According to PBE0-1/3+SOC, Mg<sub>3</sub>Te<sub>2</sub>Cl<sub>2</sub> [#199] has a volume per atom of 25.1 A^3/atom.
According to r2SCAN, Li<sub>2</sub>NaTa<sub>3</sub>O<sub>9</sub> [#164] has a volume per atom of 12.3 A^3/atom.
At the HSE12s level, ZrMoC<sub>2</sub> [#160] shows a volume per atom of 11.4 A^3/atom.
According to PBEsol, MnCoZn<sub>4</sub> [#123] (-1% [100] uniaxial strain) has a volume per atom of 12.5 A^3/atom.
According to r2SCAN, MnPd<sub>5</sub>P [#123] has a volume per atom of 14.9 A^3/atom.
According to SOGGA11, GaN (+1.2% [1-100] uniaxial strain) has a volume per atom of 11.5 A^3/atom. When unstrained GaN (P63mc) is measured, the volume is 11.52 Å³/atom (diffraction).
According to PBEsol, CaBiF5 [C2/c] has a volume per atom of 13.4 A^3/atom.
According to r2SCAN, NbNiCo<sub>4</sub> [#216] (remark: doubtful) has a volume per atom of 12.0 A^3/atom.